Computed values

ordered Hf0.5Ti0.5O2 (space group Cmmm, #65) was studied in PBEsol, where its Debye temperature (elastic) equals 581.1 K.

Within rMS-RPBEl, Cu3Au-type TiPt3 (-1% uniaxial strain parallel to [001]) is found to have a volume of 15 Å^3/atom. In the lab, unstrained TiPt3 (Pm-3m) shows a volume of 14.80 Å³/atom (diffraction).

Within r2SCAN+SOC, LaCuO3 (space group Pm-3m, #221) (at 4 gigapascals) is found to have an electronic density of states near the Fermi level (within about 0.2 eV) of 0.214 states/eV per atom.

Within PBEsol+DMFT, Zr2TiCN2 (space group P3m1, #156) is found to have a computed bandgap of 0.0 eV.

Within r2SCAN, In2Al4P3Sb3 (space group P3m1, #156) is found to have a volume of 27 Å^3/atom.

Within HSE06, LuBi3Mo4N12 (space group C2) is found to have a volume of 16 Å^3/atom.

Within PBEsol, Mn2Ga2Si (space group P-3m1, #164) ((0001)-plane biaxial strain: -2%) is found to have an a of 3.917 Å, a c of 5.017 Å, a calculated density of 6.909 g/cm^3, a mean nearest-neighbour distance of 2.390 Å, a d_min(Si–first shell) of 2.333 Å and a maximum first-shell bond length around silicon of 2.333 Å.

Mg5MnPt6 (space group Immm, #71) was studied in PBEsol (remark: not the ground state), where its computed bandgap equals 0.0 eV.

Within HSE06, ordered Cd0.5Hg0.5S (space group R3m, #160) ((10-10)-plane biaxial strain: +1.5%) is found to have a computed bandgap of 1.0 eV.

Within PET-OMat-S (machine-learned potential), Ga5Au2SnSb (space group Imm2, #44) (remark: without LO-TO splitting) is found to have a highest Γ-point phonon frequency of 157 cm⁻¹.

TmZnIn (space group P6_3/mmc, #194) was studied in r2SCAN, where its net spin moment equals 0.5 μ_B/atom.

Within r2SCAN+D3(BJ), Kr (space group Fm-3m, #225) (at 3 gigapascals) is found to have a volume of 34 Å^3/atom.

Within MACE-MPA-0 (machine-learned potential), TaCo2B (space group P2_1/c, #14) is found to have an E_f of -0.5 eV per atom.

LaCoGe3 (space group I4mm, #107) ((001)-plane biaxial strain: +2%) was studied in r2SCAN, where its strain perpendicular to the (001) plane equals -1.411 %.

Within RPA@r2SCAN, Ta7Co (space group Pm-3, #200) is found to have an E_f of 0.0 eV per atom.

Within PBEsol, Cu10AlCo (space group P-62m, #189) is found to have an electronic density of states near the Fermi level (within about 0.4 eV) of 0.572 states/eV per atom, a spin polarisation of the electronic states near the Fermi level of -37.60 % and a largest local spin magnetic moment μ_spin of 1.242 μB.

CH3F2NOS (space group P-1) (at 0.5 GPa) was studied in r2SCAN+D4 (remark: doubtful), where its directional harmonic mean hole mass ⟨1/mh*⟩⁻¹ equals 6.552 m_0.

Within PBEsol, BaLa2Cu (space group R-3m, #166) is found to have a B0 of 18 GPa.

CuAl2-type FeSn2 was studied in PET-OMat-S (machine-learned potential), where its volume equals 19 Å^3/atom. Measurements on it find a volume of 18.97 Å³/atom (diffraction).

Pb2GeCl6 (space group R-3m, #166) was studied in r2SCAN+rVV10, where its B0 equals 19 GPa.

Within LDA, Li5PO (space group P4/mmm, #123) is found to have a computed minimum direct band gap of 1.240 eV.

Within r2SCAN, TaNb5C6 (space group Amm2, #38) is found to have a volume of 12 Å^3/atom.

HfO3 (space group Cmcm, #63) ((010)-plane biaxial strain: -1%) was studied in optB88-vdW, where its electron band mass equals 0.98 m_0.

LaErLi2Si2 (space group P-3m1, #164) was studied in r2SCAN, where its net spin moment equals 0.5 μ_B/atom.

Within r2SCAN, AuSnSb (space group P2_13, #198) ((001)-plane biaxial strain: +1%) is found to have a volume of 25 Å^3/atom.

K2PdS2 (space group Pbam, #55) was studied in r2SCAN, where its directional harmonic mean hole mass ⟨1/mh*⟩⁻¹ equals 1.339 m_0, its G_Hill equals 17.68 GPa, its Young's modulus E in the Hill approximation equals 45.73 GPa, its energy per atom referenced to the Immm structure equals 22.86 meV per atom and its VRH Poisson's ratio equals 0.293.

Mo2IrNiSi2 (space group F-43m, #216) (at 4 gigapascals) was studied in r2SCAN, where its computed bandgap equals 0.0 eV.

Zn3Al2S5Se (space group R3, #146) was studied in HSE06, where its optical absorption threshold at 10 per micron equals 4.670 eV, its power reflection coefficient at 589 nm equals 15.18 %, its refractive index at 589 nm equals 2.277, its k (589 nm) equals 0.000, its refractive index at 193 nm equals 3.042 and its k (193 nm) equals 1.414.

Within HSE06, AsSb2S4 (space group R-3m, #166) is found to have a computed bandgap of 0.0 eV.

Ca2Ir4InSi3 (space group P-4m2) was studied in HSE06, where its B0 equals 158 GPa.

Rb2Na2Pb4SbAs3 (space group Cm) (-1% biaxial strain in the (001) plane) was studied in PBEsol (remark: doubtful: the gap is so narrow that the bands may be inverted), where its electron band mass equals 0.23 m_0.

Within PBEsol, Cr2Fe (space group Cmcm, #63) is found to have a volume of 11 Å^3/atom.